Calculated properties

LDA gives Hf2Pd (I4/mmm, No. 139) (remark: doubtful: the cell isn't fully relaxed) a density of states within about 0.2 eV of the Fermi energy of 1.564 states/eV per atom and a mean carrier speed at the Fermi energy of 2.556 10⁵ m/s.
PBE gives alpha-CaF2 (using the CdF2 cell parameters) a calculated E_g (direct) of 7.457 eV. Experimentally, unstrained CaF2 (Fm-3m) has a smallest direct gap of 12.1 eV (far-UV reflectance).